Compound  Space group  System  Functional  Remark  Result  expt.
SbAlNP  P3m1  lattice parameters set to GaAlNP values  DFT (PBEsol)  -  lowest Γ-point phonon frequency excluding acoustic modes (imaginary reported as negative) 80.69 cm⁻¹  -
diindium pentatelluride  I4/m  -  DFT (PBE)  -  c33 47.09 GPa; c44 8.65 GPa; Voigt-Reuss-Hill Poisson ratio ν_VRH 0.165; longitudinal wave speed cL in a polycrystal 2.270 km s⁻¹; S-wave velocity of the polycrystalline material 1.438 km s⁻¹; Debye temperature ΘD from the average sound velocity 140.5 K  -
stishovite (silicon dioxide)  -  -3% [100] uniaxial strain  non-SCC DFTB (tight binding)  -  total energy per atom referenced to zero strain 6.619 meV atom⁻¹; longitudinal stress in uniaxial tension (+) or compression (−) -9.466 GPa  -
Sc4In3N7  R-3m  R-3m order with 43% unlike pairs  PET-OMAD-S (machine-learned potential)  -  lowest Γ-point phonon frequency excluding acoustic modes (imaginary reported as negative) 65.30 cm⁻¹  -
Pt4GeSi  P-6m2  -  SevenNet-0 (machine-learned potential)  doubtful: it relaxed to a cell whose proportions differ from the given one's by over 8%  c11 35.27 GPa; c12 398.2 GPa; c13 162.3 GPa; c33 221.1 GPa; c44 9.75 GPa  -
HfVSe4  Cmmm  -  WC  doubtful: it includes the strain energy of another functional's geometry  enthalpy of formation -0.82 eV atom⁻¹  -
MnCo2Pd  P4mm  -  r2SCAN meta-GGA  -  net magnetization 1.95 μB per atom  -
Ge9Si7  Pm  -1.2% biaxial strain parallel to (100)  CHGNet 0.3.0 (machine-learned potential)  -  total energy per atom referenced to zero strain 1.196 meV atom⁻¹; mean biaxial stress (tension positive) -0.711 GPa  -
titanic chloride  P2/c  -  GW (G0W0@PBEsol)  -  theoretical band-gap energy 4.77 eV  -
InGaN2  P3m1  -  GLLB-SC  -  theoretical direct gap Eg,dir 0.938 eV  In0.5Ga0.5N (alloy, wurtzite, P63mc): band gap = 1.75 eV (film, 295 K, optical absorption)
EuSrHfZrO6  F-43m  external pressure of 6 GPa  DFT (PBE)  -  largest atomic spin magnetic moment 6.656 μ_B  -
Na2TaNbO6  R-3  -  DFT-LDA  doubtful  hole effective mass (harmonic mean over directions) 3.759 mₑ  -
Sn2Ge2Se3Te  Pm  uniaxial strain ∥ [010]: +1.6%, transverse dimensions constant  HSE06@PBE  -  theoretical direct gap Eg,dir 0.934 eV  -
Cd2STe  Cm  -  DFT (PBEsol)  -  DOS within ~0.2 eV of EF 0.188 states/eV per atom; average Fermi velocity 5.450 10⁵ m/s  -
PtPdTe4  P2_1/c  -2.4% [001] uniaxial strain  r2SCAN meta-GGA  -  lattice constant a 6.733 Å; lattice constant b 6.722 Å; unit-cell edge length c 6.483 Å; mass per unit volume 9.190 g/cc; mean NN distance 2.709 Å; shortest Te nearest-neighbour distance 2.704 Å  -
HfSnSSe3  P3m1  -  PET-OMat-S+D3(BJ) (machine-learned potential)  -  atomic volume 24.2 Å3/atom  -
beta-trilithium antimonide  -  -  DFT (PBE)  -  arithmetic mean of the Voigt and Reuss shear moduli 25.98 GPa; VRH-averaged elastic modulus E 61.64 GPa; c11 46.33 GPa; c12 25.97 GPa; c44 47.68 GPa  -
indium(II) telluride  C2/m  external pressure of 1.5 GPa  DFT-LDA  -  DOS within ~0.2 eV of EF 0.319 states/eV per atom; average Fermi velocity 6.211 10⁵ m/s  -
AsTe  Fm-3m  (111) plane strained biaxially by +1%, remaining dimensions unchanged  DFT (PBEsol)  -  total energy per atom referenced to zero strain 2.026 meV atom⁻¹; mean biaxial stress (tension positive) 1.442 GPa  -
ReSSe  R3m  -  PBE+D3(BJ)  -  compression modulus 56 GPa  -
Mg3ZnO4  R-3m  -0.5% [11-20] uniaxial strain  r²SCANh  -  theoretical direct gap Eg,dir 4.785 eV  -
InAl3P2As2  Pmm2  uniaxial strain ∥ [100]: +1.6%, transverse dimensions constant  PBEsol+D3  -  hole effective mass (harmonic mean over directions) 0.236 mₑ  -
YAlGa2N4  I-4  -1.6% uniaxial strain along [001]  r2SCAN meta-GGA  -  theoretical band-gap energy 2.48 eV  -
Be2ZnCd3Se6  P1  -  HSE06@PBE  -  theoretical band-gap energy 2.27 eV  -
Mg2CdZn5O8  Cm  +1% biaxial strain parallel to (001)  DFT-LDA  -  hole effective mass (harmonic mean over directions) 0.753 mₑ; total energy per atom referenced to zero strain 1.113 meV atom⁻¹; mean biaxial stress (tension positive) 1.492 GPa  -
Ti2HfCN2  Imm2  -0.5% uniaxial strain along [100]  DFT (PBEsol)  -  d_max from Ti to its first coordination shell 2.207 Å; mean transverse strain ε_trans 0.114 %  -
CaPbHf2O6  Amm2  -  DFT (PBEsol)  -  hole effective mass (harmonic mean over directions) 0.607 mₑ; total-energy difference E − E_P4/mmm -54.88 meV atom⁻¹  -
hcp palladium  P6_3/mmc  -2% biaxial strain parallel to (10-10)  r2SCAN meta-GGA  -  lowest Γ-point phonon frequency excluding acoustic modes (imaginary reported as negative) 54.50 cm⁻¹  -
face-centered cubic germanium  -  external pressure of 1.5 GPa  DFT (PBE)  -  DOS within ~0.4 eV of EF 0.436 states/eV per atom  -
rock-salt PbSe  Fm-3m  +2% biaxial strain in the (111) plane  GFN1-xTB (tight binding)  -  total energy per atom referenced to zero strain 5.253 meV atom⁻¹; mean biaxial stress (tension positive) 1.636 GPa  -
Ga2AlBN4  Pm  -3% biaxial strain parallel to (001)  rSCAN  -  atomic volume 9.4 Å3/atom  -
CdSb4Te7  P-3m1  lattice parameters set to GeSb4Te7 values  HSE03  -  theoretical direct gap Eg,dir 0.274 eV  -